Simulation summary

r2SCAN gives TiSn<sub>3</sub>S<sub>7</sub>Se [Cm, No. 8] a calculated largest energy gap near the Fermi level of 0.694 eV and a calculated E<sub>gap</sub> (HOMO-LUMO) of 0.694 eV. PBE gives AlBP<sub>2</sub> [R3m, No. 160] (remark: doubtful: the k-points may have missed a band edge, or a crossing of bands) a calculated largest energy gap near the Fermi level of 0.596 eV and a calculated E<sub>gap</sub> (HOMO-LUMO) of 0.596 eV. HSE06@PBE predicts that Li<sub>2</sub>TaNbO<sub>6</sub> [R3, No. 146] has a calculated largest energy gap near the Fermi level of 5.464 eV and a calculated E<sub>gap</sub> (HOMO-LUMO) of 5.464 eV. HSE06 predicts that Zn<sub>15</sub>P<sub>2</sub>S<sub>13</sub> [P1, No. 1] (close pair) (remark: doubtful: the moment doesn't fit the electron count, so bands are partly filled on this k-mesh) has a calculated largest energy gap near the Fermi level of 1.845 eV, a calculated E<sub>gap</sub> (HOMO-LUMO) of 0.000 eV, a total spin magnetic moment of the cell of 1 μB and a max. atomic spin moment m<sub>s</sub> of 0.178 μB. SCAN predicts that a neutral Cu vacancy in Cu2ZnSnS4 [I-42m] (32-atom cell) has a calculated largest energy gap near the Fermi level of 0.572 eV and a calculated E<sub>gap</sub> (HOMO-LUMO) of 0.000 eV. PBEsol gives SiGe<sub>2</sub>N<sub>4</sub> [I-42d, No. 122] a calculated largest energy gap near the Fermi level of 2.598 eV and a calculated E<sub>gap</sub> (HOMO-LUMO) of 2.598 eV. r2SCAN predicts that sulfur on the bromine site (S<sub>Br</sub>) in NaCl-type rubidium bromide (6.25% S) has a calculated largest energy gap near the Fermi level of 3.852 eV and a calculated E<sub>gap</sub> (HOMO-LUMO) of 0.000 eV. In the lab, undoped RbBr (NaCl structure, Fm-3m) shows a band gap of 7.2 eV. HSE06@PBE predicts that Al2Se3 [Cc] has a calculated largest energy gap near the Fermi level of 2.856 eV and a calculated E<sub>gap</sub> (HOMO-LUMO) of 2.856 eV. In the lab, it shows a band gap of 3.1 eV (α, monoclinic). r²SCAN+D3(BJ) predicts that sulfur on the nitrogen site (S<sub>N</sub>) (site 1 of 8) in GeSi<sub>5</sub>N<sub>8</sub> [Pm, No. 6] (1 in 24) has a calculated largest energy gap near the Fermi level of 4.206 eV and a calculated E<sub>gap</sub> (HOMO-LUMO) of 0.000 eV. PBEsol predicts that a neutral O vacancy in Y2O3 [P6/mmm] (30-atom cell) (remark: doubtful: the moment doesn't fit the electron count, so bands are partly filled on this k-mesh) has a calculated largest energy gap near the Fermi level of 1.619 eV and a calculated E<sub>gap</sub> (HOMO-LUMO) of 0.000 eV. As measured, undoped Y2O3 (Ia-3) has a band gap of 5.6 eV (approximate). HSE06@PBE gives Al<sub>4</sub>AsSb<sub>2</sub>P [Pm, No. 6] a calculated largest energy gap near the Fermi level of 1.108 eV and a calculated E<sub>gap</sub> (HOMO-LUMO) of 1.108 eV. PBE0@PBE gives stishovite (SiO2) [P42/mnm] a calculated largest energy gap near the Fermi level of 7.911 eV and a calculated E<sub>gap</sub> (HOMO-LUMO) of 7.911 eV. Experiment gives it an optical gap of 8.75 eV (single crystal, 290 K, optical absorption threshold). HSE06@PBE gives LiNO3 [R-3c, No. 167] a calculated largest energy gap near the Fermi level of 5.247 eV and a calculated E<sub>gap</sub> (HOMO-LUMO) of 5.247 eV. HSEsol predicts that a neutral N vacancy in gamma-Si3N4 [Fd-3m] (28-atom cell) has a calculated largest energy gap near the Fermi level of 1.776 eV and a calculated E<sub>gap</sub> (HOMO-LUMO) of 0.000 eV. Experiment gives undoped Si3N4 (γ, spinel, Fd-3m) a band gap of 5.05 eV (direct). PBEsol gives scandium on the aluminum site (Sc<sub>Al</sub>) in Ag<sub>2</sub>GaAlO<sub>4</sub> [P-3m1, No. 164] (1 in 4) a calculated largest energy gap near the Fermi level of 0.884 eV and a calculated E<sub>gap</sub> (HOMO-LUMO) of 0.884 eV. r²SCAN+D3(BJ) predicts that Sr<sub>3</sub>P<sub>4</sub> [Cc, No. 9] has a calculated largest energy gap near the Fermi level of 1.126 eV and a calculated E<sub>gap</sub> (HOMO-LUMO) of 1.126 eV.